Compound	Theory	Volume [Å³ per atom]	experiment
chalcostibite CuSbS2	OFR2	20.4	volume = 20.69 Å³/atom (diffraction)